PET-OMat-S (machine-learned potential) run on ordered Sr0.8Ca0.2Te (I4/mmm, tetragonal) finished: elastic constant C44 = 15.13 GPa, Poisson's ratio (Hill) = 0.239, isotropic aggregate VP = 3.598 km s⁻¹, transverse acoustic velocity vT in polycrystalline form = 2.107 km s⁻¹, θD^el = 208.6 K
BEEF-vdW run on ordered Cs0.25Rb0.25K0.5CdAs (C2/m, monoclinic), +2.4% uniaxial strain along [001] (remark: without LO-TO splitting) finished: highest phonon wavenumber at q = 0 (without LO–TO splitting) = 173 1/cm
PBEsol run on TiNbCN (Pmm2) (remark: without LO-TO splitting) finished: highest phonon wavenumber at q = 0 (without LO–TO splitting) = 601 1/cm
rVV10 run on Sn2Sc2Se5 (P-3m1, trigonal) finished: minimum optical phonon frequency ω_min at the Γ point (imaginary modes negative) = 35.99 1/cm
r²SCAN run on Ca2Pt3Cu (R-3m, rhombohedral) finished: D(E) averaged from about 0.4 eV below to about 0.4 eV above EF = 0.464 states/eV per atom
r²SCAN run on ordered HgIn0.5Al0.5I2 (P1, triclinic), +2.25% biaxial strain in the (001) plane finished: elastic strain energy = 2.355 meV/atom, half-trace of the in-plane stress tensor (compression negative) = 0.400 GPa
PBEsol run on Na2AuCoO4 (Cm, monoclinic) (remark: doubtful: it relaxed to a cell whose proportions differ from the given one's by over 8%) finished: hole effective mass (harmonic mean over directions) = 4.228 mₑ, polycrystalline shear modulus in the Voigt-Reuss-Hill approximation = 18.41 GPa, VRH-averaged elastic modulus E = 48.94 GPa, maximum spin magnetic moment on a single atom = 1.453 μB, Poisson's ratio (Hill) = 0.329, isotropic aggregate VP = 3.647 km s⁻¹
LDA run on Rb2LiLuF6 (Fm-3m, cubic), on the lattice of Rb2LiScF6 finished: calculated energy band gap = 6.55 eV
optB88-vdW run on Mn2CoSn (F-43m, cubic) (remark: doubtful: the run may have ended in a false, metastable or unconverged electronic or spin state) finished: electron spin polarization in an energy window around EF = -60.11 %, maximum spin magnetic moment on a single atom = 3.296 μB
MS1 run on GeSi6C (R3m, rhombohedral) finished: D(E) averaged from about 0.2 eV below to about 0.2 eV above EF = 0.032 states/eV per atom
rev-vdW-DF2 run on 1T-HfS2, -4.5% uniaxial strain along [11-20] finished: elastic strain energy = 21.39 meV/atom, applied uniaxial stress (σ > 0 for tension) = -7.056 GPa
SevenNet-l3i5+D3(BJ) (machine-learned potential) run on CsAcSe2 (P6_3/mmc, hexagonal) finished: polycrystalline shear modulus in the Voigt-Reuss-Hill approximation = 14.23 GPa, VRH-averaged elastic modulus E = 36.71 GPa, elastic constant C11 = 46.69 GPa, elastic constant C12 = 21.10 GPa, elastic constant C13 = 20.33 GPa, elastic constant C33 = 45.57 GPa
HSE06 run on TiRu2 (Cmcm) finished: calculated energy band gap = 0.00 eV
r²SCAN run on Cu2CdHfSe2Te2 (Fmm2, orthorhombic), +0.5% biaxial strain in the (001) plane finished: cell parameter a = 8.560 angstrom, cell length b = 8.620 angstrom, unit-cell parameter c = 11.78 angstrom, density ρ = 6.351 g/cm³, mean nearest-neighbor separation = 2.530 angstrom, shortest Hf–neighbor distance in the first coordination shell = 2.537 angstrom
r2SCAN+D3(BJ)-ATM run on TaTiSb (P4/nmm, tetragonal) finished: D(E) averaged from about 0.2 eV below to about 0.2 eV above EF = 0.647 states/eV per atom
r²SCAN run on Hf5TiS6 (P-62m), +1% biaxial strain in the (0001) plane finished: cell volume per atom = 17.0 Å³ per atom
HSE06 run on PdNiBr6 (R-3, rhombohedral) (remark: not the ground state) finished: calculated energy band gap = 0.99 eV
PBEsol run on Ba2Sb (I4/mmm, tetragonal) finished: cell volume per atom = 40.9 Å³ per atom
r2SCANh run on Pb3O4 (Pbam), +1.5% uniaxial strain along [010] finished: calculated energy band gap = 1.90 eV; vs expt.: unstrained Pb3O4 (P42/mbc): band gap 2.1 eV (powder, optical)
LDA run on Ga2AlB2N5 (Cm, monoclinic) finished: E_f = -1.07 eV per atom
r²SCAN run on ScCl3 (Pm-3m, cubic) finished: density ρ = 2.055 g/cm³, mean nearest-neighbor separation = 2.482 angstrom, cell parameter a = 4.963 angstrom, mean distance d_avg of the 2 nearest atoms from the Cl site = 2.482 angstrom; vs expt.: ScCl3 (D0_5 type, R-3): density 2.39 g/cm³
HSE06 run on Sc2Zn (I4/mmm, tetragonal) (remark: doubtful: it includes the strain energy of another functional's geometry) finished: E_f = -0.24 eV per atom
HSE06+D3(BJ) run on ZrS2 (R-3m, rhombohedral), at 1 GPa (remark: without LO-TO splitting) finished: highest phonon wavenumber at q = 0 (without LO–TO splitting) = 345 1/cm; vs expt.: ZrS2 (P-3m1) at ambient pressure: highest zone-centre phonon 335 cm⁻¹ (Raman at room temperature)
r²SCAN run on L21 MnCo2Al, +1.6% biaxial strain in the (001) plane finished: cell volume per atom = 11.5 Å³ per atom